PET-MAD-S 1.6 (machine-learned potential) predicts that MgRuCuZn (space group Pmmm, orthorhombic) (+2.4% biaxial strain parallel to (001)) has an energy relative to the unstrained cell of 10.41 meV/atom and a mean in-plane stress, positive in tension of 4.801 GPa.

DFT (r2SCAN) gives BaCa2Cu2Si2 (space group R-3m) (on the lattice of BaCa2Cu2Ga2) a density of states within about 0.2 eV of the Fermi level of 0.483 states/eV per atom.

rev-vdW-DF2 gives Au2CoSn (space group F-43m, cubic) a net magnetic moment of 0.3 μB/atom.

MACE-MPA-0 (machine-learned potential) gives Hf2SeS (space group P-3m1, trigonal) an elastic constant C44 of 108.3 GPa, a Poisson's ratio (Hill average) of 0.267, a longitudinal speed of sound in a polycrystal of 4.880 km/s, a transverse speed of sound in a polycrystal of 2.751 km/s and an elastic Debye temperature of 346.6 K.

SevenNet-l3i5 (machine-learned potential) predicts that Pb3Hg3S2Se4 (space group Cm) has a shear modulus (Hill average) of 5.41 GPa, a Young's modulus (Hill average) of 15.13 GPa, a Poisson's ratio (Hill average) of 0.399, a longitudinal speed of sound in a polycrystal of 2.184 km/s, a transverse speed of sound in a polycrystal of 0.896 km/s and an elastic Debye temperature of 94.20 K.

hybrid DFT (HSE06) gives NbTa5Mo6 (space group Immm) (at 3 GPa) a computed band gap of 0.0 eV.

OFR2 gives V6WNb (space group P4/mmm, tetragonal) a computed band gap of 0.0 eV.

RPA@r2SCAN predicts that Pt3Sn (space group Fm-3m, cubic) (remark: doubtful: it includes the strain energy of another functional's geometry) has a formation energy of -0.3 eV/atom. Experimentally, Pt3Sn (Pm-3m) has a formation enthalpy of -200 kJ/mol (give or take 0.022, at 298 K, by direct calorimetry).

DFT (PBEsol) gives GaNbO4 (space group Cmmm, orthorhombic) a volume of 11 Å³/atom. When GaNbO4 (C2) is measured, the volume is 12.59 Å³/atom (diffraction).

DFT (r2SCAN) gives Be3SeTe2 (space group Cc) a volume of 21 Å³/atom.

MS2 gives a two-dimensional structure of Ga4TeSeS2 (uniaxial ε = +1.5% along the shortest lattice translation) (remark: doubtful) an electron affinity of 4.0 eV.

PET-MAD-S 1.6 (machine-learned potential) predicts that TaNb5P6 (space group Amm2, orthorhombic) has a volume of 16 Å³/atom.